We ran r2SCAN meta-GGA on Co6P (P4/mmm) and found that its E_f is -0.04 eV/atom.
We ran GGA-PBE on FeS3 (Im-3) and found that its mass per unit volume is 4.07 g/cc, its energy above the lowest-energy combination of other phases is 196 meV per atom, its atomisation energy per atom is 3.73 eV/atom and its DOS at E_F is 0.69 per eV per atom.
We ran HSE06 hybrid DFT on CdLaPO (R-3m) and found that its net magnetic moment μ is 0.00 μ_B/atom.
We ran GGA-PBE on stannite HgCu2GeS4 and found that its mass per unit volume is 5.34 g/cc, its energy above the lowest-energy combination of other phases is 0 meV per atom, its atomisation energy per atom is 3.19 eV/atom and its DOS at E_F is 0.00 per eV per atom. Experimentally, it has a density of 5.5339 g/cm³ (tetragonal, low-temperature modification, X-ray density).
We ran r2SCAN meta-GGA on Nb3MnS6 (P6322) and found that its average volume per atom is 18.4 Å3/atom.
When VKO3 (Pbcm) is calculated with HSE06 hybrid DFT, the calculated direct band gap is 4.62 eV. Measurements on it find a band gap of 3.1 eV (powder, 295 K, diffuse reflectance).
When IrLa2NaO6 (P21/c) is calculated with r2SCAN+rVV10, the average volume per atom is 13.2 Å3/atom. In the lab, it shows a volume of 13.35 Å³/atom (diffraction).
When Co3La2O9 (P-3m1) is calculated with r2SCAN meta-GGA, the average volume per atom is 11.4 Å3/atom.
When Na2B3 (I4/mmm) is calculated with r2SCAN+rVV10, the average volume per atom is 11.9 Å3/atom.
When InPtLa (Pnma) is calculated with GGA-PBE, the average volume per atom is 24.3 Å3/atom.
We ran r2SCAN meta-GGA on NaRbSiO3 (C2/m) and found that its net magnetic moment μ is 0.00 μ_B/atom.
We ran r2SCAN+rVV10 on P2-type Mg2K2TeO6 and found that its calculated direct band gap is 4.42 eV.
When PrKTe4 (P4/nbm) is calculated with r2SCAN meta-GGA, the mass per unit volume is 5.30 g/cc and the energy above the lowest-energy combination of other phases is -11 meV per atom.
We ran HSEsol on AlSr2LiO4 (I-4) and found that its calculated band gap is 5.75 eV.
When Ga6Fe6Sc (Immm) is calculated with r2SCAN meta-GGA, the mass per unit volume is 7.37 g/cc, the energy above the lowest-energy combination of other phases is -24 meV per atom, the atomisation energy per atom is 4.05 eV/atom and the DOS at E_F is 0.40 per eV per atom.
We ran r2SCAN meta-GGA on InNi4Sm (F-43m) (remark: 4f moments left out) and found that its net magnetic moment μ is 0.00 μ_B/atom.